1. CaBa₂S₃ (No. 164): OFR2 volume 28.5 Å³/atom
2. La₂CaO₄ (No. 63): HSE06 volume 16.6 Å³/atom
3. Mn₇Ir (No. 225): OFR2 (remark: doubtful) volume 11.3 Å³/atom
4. C₇H₇FO₄ (No. 2): SevenNet-0+D3(BJ) (machine-learned potential) volume 10.1 Å³/atom
5. VSnF₅ (No. 71), spin-polarized, FM: PBEsol volume 16.0 Å³/atom
6. ZrV2N (Cmmm), at 10 GPa: SevenNet-l3i5 (machine-learned potential) volume 13.0 Å³/atom
7. Ni₃Co (No. 187), +1.5% biaxial strain parallel to (0001): r2SCAN volume 10.8 Å³/atom
8. Ti3MoCo4 (R-3m): EAM (force field) volume 14.0 Å³/atom
9. MnCo7 (I4/mmm): PET-OMat-S (machine-learned potential) volume 11.2 Å³/atom
10. Ga₂Pd₄Mg₃ (No. 164): r2SCAN volume 15.4 Å³/atom
11. ZnTa (No. 129): BLYP volume 17.5 Å³/atom
12. CoVGe (No. 62): PBEsol volume 12.4 Å³/atom
13. MnTe (P63/mmc), -2% biaxial strain in the (0001) plane: MACE-MPA-0 (machine-learned potential) volume 23.6 Å³/atom; vs experimental value: unstrained MnTe (P63/mmc): volume = 25.20 Å³/atom (diffraction)
14. C₁₈H₁₀Cl₂O₂Se₂ (No. 14): rVV10 volume 11.3 Å³/atom
15. PtLaGeSi (No. 63): optB86b-vdW volume 20.4 Å³/atom
16. TeSe3O8 (Pm), -1% uniaxial strain along [010]: r2SCAN+D3(BJ) volume 14.2 Å³/atom
17. Zr₄AsSe₅ (No. 12), -1.2% biaxial strain parallel to (001): PBEsol volume 22.4 Å³/atom
18. CsOsF₆ (cesium hexafluoroosmate(V)) (No. 166): PBEsol volume 18.5 Å³/atom
19. V2Ru4ZnSi (P4/nmm), +3% biaxial strain in the (100) plane: PBEsol volume 13.3 Å³/atom
20. Pt₅S₈Se₂ (No. 164), under 2 GPa: r2SCAN+D3(BJ) volume 17.9 Å³/atom
21. NaCl-type tin monophosphide: HSE06 volume 21.2 Å³/atom
22. Au₃Ag₂MgBa (No. 5): MACE-MPA-0 (machine-learned potential) volume 22.0 Å³/atom
23. Au₂Ca (No. 191): OFR2 volume 21.9 Å³/atom; vs experimental value: Au2Ca (Imma): volume = 21.88 Å³/atom (diffraction)
24. HfTiGe2O8 (I-4), +1.6% biaxial strain in the (001) plane: PBEsol volume 10.0 Å³/atom
25. Pt2SiGe2 (R3m): r2SCAN volume 20.8 Å³/atom
26. Ru4IrNi (P3m1): r2SCAN volume 13.2 Å³/atom
27. LiNO3 (R-3c), +1% uniaxial strain along [1-100]: SevenNet-0+D3(BJ) (machine-learned potential) volume 9.7 Å³/atom
28. fergusonite lutetium niobate (No. 15): r2SCAN volume 11.9 Å³/atom
29. Sn₂YN₃ (No. 139): PBEsol volume 14.2 Å³/atom
30. Al₃In₄P₅As₂ (No. 160), ε_[112̄0] = +2%, uniaxial: r2SCAN volume 24.3 Å³/atom
31. Bi₂Eu₂Yb₂O (No. 139), +3% biaxial strain parallel to (001): PBEsol volume 26.8 Å³/atom
32. Bi₂Si₂O₇ (No. 12), +0.5% biaxial strain parallel to (001): HSE06 volume 14.0 Å³/atom